Computed values

Formula  Space group  System  Theory  Remark  Result  measured
ZrRuFeSn  P-43m  -  BLYP  -  density of states within about 0.4 eV of the Fermi energy 0.350 states/eV per atom  -
NaCl-type UAs  -  -  DFT-PBEsol  -  ρ 11.31 g/cm^3; mean nearest-neighbour distance 2.843 Å; cell length a 5.685 Å; minimum pair distance r_min around U sites 2.843 Å  density 10.77 g/cm³ (face-centred cubic), a = 5.779 Å (300 K)
ZnCd5O6  P31m  -  DFT-r2SCAN  -  atomic volume 16 Å³/atom  -
PdNiAu6  I4/mmm, no. 139  -  EAM (force field)  -  atomic volume 16 Å³/atom  -
Li2TlNbO4  I-42m  -  GW (G₀W₀@PBEsol)  -  theoretical minimum direct energy gap 4.553 eV  -
Ti2TeSe  P-6m2, no. 187  -  PBEsol+DMFT  -  theoretical bandgap 0.0 eV  -
Ag3TaS3Te  R3m, no. 160  -  DFT-PBEsol  without LO-TO splitting  maximum zone-center phonon frequency (no LO-TO splitting) 393 cm^-1  -
Na2IrF6  P-31m  -  mBEEF  -  net magnetic moment μ 0.1 μ_B/atom  -
Ni2B3  P6_3/mmc, no. 194  -  MS-B86bl  -  atomic volume 8 Å³/atom  -
RuGe2  C2/m, no. 12  -  SG4  -  theoretical bandgap 0.0 eV  -
Mg6TiSe8  Fm-3m  -  r²SCAN+rVV10  -  electron effective mass m* 1.20 m₀  -
LaBr3  R-3  -  HSE12  -  theoretical minimum direct energy gap 5.830 eV; hole effective mass mh* harmonically averaged over directions 1.530 m₀  LaBr3 (P63/m): optical gap 5.4 eV (10 K, synchrotron luminescence excitation spectra)
YGaSnSi  P4/mmm, no. 123  on the lattice of YGaSiGe  HISS+SOC  doubtful: the k-mesh, or the interpolation on it, may be too coarse  density of states within about 0.2 eV of the Fermi energy 0.395 states/eV per atom  -
GdGa2  P6/mmm, no. 191  +2% uniaxial strain along [1-100]  DFT-PBEsol  -  net magnetic moment μ 2.4 μ_B/atom  -
B13N2  R-3m  -  MACE-MPA-0 (machine-learned potential)  -  atomic volume 7 Å³/atom  volume 7.00 Å³/atom (297 K, diffraction)
Na2ScAsSe2S2  P2/m, no. 10  on the lattice of Na2ScSbSe2S2  DFT (LDA)  -  hole effective mass mh* harmonically averaged over directions 0.362 m₀  -
Cd4SnSe2Te3  R-3m, no. 166  -  PET-OMat-S (machine-learned potential)  -  lowest q = 0 optical phonon frequency ν_opt (minus sign if imaginary) -36.85 cm^-1  -
Sc5BiSe4  Immm, no. 71  +0.5% biaxial strain in the (001) plane  DFT-PBEsol  -  atomic volume 21 Å³/atom  -
InAlP2  P-4m2, no. 115  +3% uniaxial strain along [001]  HSE06@PBE  -  theoretical minimum direct energy gap 2.399 eV  Al0.5In0.5P (alloy, F-43m): smallest direct gap 2.69 eV (film, 5 K)
Sc2SSe2  C2/m, no. 12  -  DFT-r2SCAN  -  atomic volume 23 Å³/atom  -
HgZn3S2Se2  R3m, no. 160  +2% biaxial strain in the (0001) plane  DFT-PBEsol  -  atomic volume 23 Å³/atom  -
W4Te5S3  Cm  -  r²SCAN+rVV10  -  atomic volume 23 Å³/atom  -
CdInBr3  Pnma  on the lattice of MgInBr3  HSE06@PBE  -  theoretical minimum direct energy gap 2.816 eV  -
VPt4SSe9  P3m1  -  MS1  -  density of states within about 0.4 eV of the Fermi energy 0.224 states/eV per atom; degree of spin polarisation around EF 43.92 %; maximum local spin moment 1.672 μ_B  -
Ca2Ta2O7  Fd-3m  +0.8% uniaxial strain along [111]  DFT-HSE06  -  cell length a 10.46 Å; ρ 6.437 g/cm^3; mean nearest-neighbour distance 2.052 Å; shortest Ta–neighbor distance in the first coordination shell 1.970 Å; maximum distance from Ta to its first-shell neighbors 1.981 Å; average lateral strain -0.158 %  unstrained Ca2Ta2O7 (pyrochlore, Fd-3m): a = 10.42 Å
LiFePb2O6  I4/m, no. 87  -  r²SCAN+rVV10  -  density of states within about 0.2 eV of the Fermi energy 0.296 states/eV per atom; degree of spin polarisation around EF -4.18 %; maximum local spin moment 2.153 μ_B  -
LuScSb  I4/mmm, no. 139  -  PBEsol+SOC  -  density of states within about 0.2 eV of the Fermi energy 1.244 states/eV per atom  -
Co3Sn2Sb  P4/mmm, no. 123  -  rSCAN  -  degree of spin polarisation around EF 22.53 %; maximum local spin moment 1.294 μ_B  -
C10H4N2S2  P21/c  -  HSE06+D3(BJ)  -  theoretical bandgap 2.6 eV  -
Ti2Co3Ni2Al3  P4mm, no. 99  at 4 GPa  DFT-r2SCAN  doubtful: the cells may be in different spin or electronic states, so their differences needn't come from the stated change  optical reflectance for 589 nm light 43.71 %; refractive index at a wavelength of 589 nm 3.190; k (589 nm) 2.261; refractive index at a wavelength of 193 nm 1.695; k (193 nm) 2.184  -
In4Al3N2As5  R3m, no. 160  -  PET-OMat-S (machine-learned potential)  -  atomic volume 23 Å³/atom  -
C6H8B2Te4  P-1, no. 2  -  rVV10  -  theoretical bandgap 1.3 eV  -